- Ta10Nb3 (space group P-1), at 12 GPa: PET-MAD-S 1.6 (machine-learned potential) volume per atom 17 Å³/atom
- trigonal Ir-Ni-Co-Al compound IrNi$_{3}$Co$_{6}$Al$_{2}$ (space group P3m1), at the lattice parameters of IrNi$_{3}$Ag$_{6}$Al$_{2}$: HSE electronic density of states near the Fermi level (within about 0.4 eV) 0.410 states/eV per atom, spin polarisation near the Fermi level -28.84 %, maximum local spin moment 2.233 μ_B
- MoRu3Ni2 (space group Amm2), +2% uniaxial strain along [100], other dimensions held: MACE-MPA-0 (machine-learned potential) strain energy 7.403 meV/atom, tension-positive uniaxial stress 8.637 GPa
- 1T-HfSe$_{2}$, -1.5% strain applied along the [0001] axis: rev-vdW-DF2 volume per atom 25 Å³/atom
- orthorhombic La-Ni compound LaNi (space group Cmcm): MACE-MPA-0 (machine-learned potential) E$_{form}$ -0.3 eV atom⁻¹; vs experiment: formation enthalpy -49.6 kJ/mol (CrB type)
- tetragonal Ni$_{4}$BGe (space group P4/mmm): r²SCAN electronic density of states near the Fermi level (within about 0.2 eV) 0.365 states/eV per atom
- rhombohedral palladium platinum antimonide (PdPt$_{2}$Sb$_{2}$) (space group R-3m), uniaxial strain ∥ [11-20]: +2%, transverse dimensions constant: r²SCAN electronic density of states near the Fermi level (within about 0.2 eV) 0.364 states/eV per atom, strain energy 4.179 meV/atom, tension-positive uniaxial stress 3.264 GPa
- trigonal W-Ru-Pt compound W$_{2}$Ru$_{7}$Pt (space group P3m1): BLYP (remark: doubtful: it includes the strain energy of another functional's geometry) E$_{form}$ 0.1 eV atom⁻¹
- rhombohedral nickel oxide (NiO) (space group R-3m), -0.75% strain applied along the [1-100] axis: HSE maximum local spin moment 1.665 μ_B; vs experiment: unstrained NiO (rhombohedral, R-3m): ordered moment 2 μB (for Ni, neutron diffraction)
- rhombohedral platinum nickel sulfide (Pt$_{3}$NiS$_{8}$) (space group R-3m), under biaxial strain of +2.4% in the (10-10) plane, other dimensions fixed: PBEsol+DMFT largest local d moment surviving at long times in the paramagnet 0.000 μ_B, largest instantaneous d-shell moment m$_{inst}$ 1.109 μ_B
- monoclinic CCl$_{3}$F$_{3}$Ge (space group C2/m), +1% strain applied along the [100] axis: HSE06+D3 theoretical E$_{g}$ 6.5 eV
- MnPt6In (space group P4/mmm): r²SCAN magnetic moment 0.6 μB per atom
- trigonal HfTa$_{2}$SiC$_{4}$ (space group P3m1): PET-MAD-S 1.6 (machine-learned potential) G$_{H}$ 86.79 GPa, E$_{VRH}$ 226.5 GPa, elastic tensor component C$_{11}$ 316.5 GPa, elastic tensor component C$_{12}$ 117.7 GPa, elastic tensor component C$_{13}$ 149.2 GPa, elastic tensor component C$_{33}$ 279.0 GPa
- monoclinic Si$_{7}$C$_{3}$ (space group Cm): GFN1-xTB (tight binding) volume per atom 15 Å³/atom
- AlNSe₂Zn₂ (space group Cmc2₁): WC effective mass of electrons 0.15 m_e
- HgIn2PbI3Cl (space group P1), P1 order with 40% unlike pairs: HSE theoretical E$_{g}$ 1.6 eV
- tetragonal V-Pd-Cu compound V$_{2}$PdCu (space group P4/mmm), strained +4.5% in shear between [001] and [110]: LDA theoretical E$_{g}$ 0.0 eV
- orthorhombic W-Ru-Co compound WRu$_{2}$Co (space group Pmm2): r2SCAN+rVV10 E$_{form}$ 0.0 eV atom⁻¹
- monoclinic hafnium selenide (HfSe$_{3}$) (space group P2$_{1}$/m), biaxially strained by -3% in the (001) plane: HSE06+D3(BJ) (remark: doubtful) theoretical E$_{g}$ 0.4 eV; vs experiment: unstrained HfSe3 (P21/m): band gap 1.02 eV
- hexagonal Mn-Ni compound MnNi$_{3}$ (space group P6$_{3}$/mmc): MEAM (force field) bulk elastic modulus 176 GPa
- WSSe (space group P3m1), +0.75% biaxial strain in the (0001) plane: N12-SX theoretical smallest direct gap 1.031 eV; vs experiment: WSSe (alloy, P63/mmc): optical gap 1.77 eV (1 layer, micro-photoluminescence peak)
- CaPdCu (space group Imma): HSE (remark: doubtful: it includes the strain energy of another functional's geometry) E$_{form}$ -0.5 eV atom⁻¹
- orthorhombic hafnium niobium molybdenum germanide (HfNb$_{3}$Mo$_{2}$Ge$_{4}$) (space group Amm2): GGA-PBEsol electronic density of states near the Fermi level (within about 0.2 eV) 0.590 states/eV per atom
- monoclinic strontium lead oxide (Sr$_{2}$PbO$_{4}$) (space group P2$_{1}$/c): HSE calculated density 6.173 g/cm3, ⟨d$_{NN}$⟩ 2.169 Å, ⟨d$_{NN}$⟩ (Pb site, 4-fold coordination) 2.058 Å
- trigonal Ti$_{3}$Mo$_{3}$CN$_{2}$ (space group P31m): GGA-PBEsol electronic density of states near the Fermi level (within about 0.2 eV) 0.374 states/eV per atom, G$_{H}$ 134.6 GPa, E$_{VRH}$ 340.6 GPa, elastic tensor component C$_{11}$ 472.4 GPa, elastic tensor component C$_{12}$ 111.6 GPa, elastic tensor component C$_{13}$ 139.5 GPa
- monoclinic TaNb$_{3}$As$_{2}$Bi$_{2}$ (space group Cm): GGA-PBEsol electronic density of states near the Fermi level (within about 0.2 eV) 0.285 states/eV per atom
- ScO2 (space group P42/mnm): MACE-MPA-0 (machine-learned potential) E$_{form}$ -2.7 eV atom⁻¹
- monoclinic CrSbS$_{2}$ (space group C2/m): HSE E$_{form}$ -0.7 eV atom⁻¹
- orthorhombic tungsten telluride (WTe$_{3}$) (space group Cmcm): BEEF-vdW theoretical E$_{g}$ 0.0 eV
- orthorhombic aluminum niobium fluoride (AlNbF$_{8}$) (space group Amm2): rev-vdW-DF2 (remark: doubtful) effective mass of electrons 8.54 m_e
- tetragonal Cd$_{4}$SSe$_{2}$Te (space group P4/mmm), under 1.5 GPa: r²SCAN unit-cell parameter a 4.047 Å, unit-cell parameter c 11.37 Å, calculated density 6.843 g/cm3, ⟨d$_{NN}$⟩ 2.735 Å, minimum first-shell coordination distance d$_{min}$ of Te 2.861 Å, longest Te–neighbour distance in the first coordination sphere 3.045 Å
- AlGaO3 (space group C2/c), +1.6% biaxial strain in the (001) plane: PET-OMAD-S (machine-learned potential) volume per atom 10 Å³/atom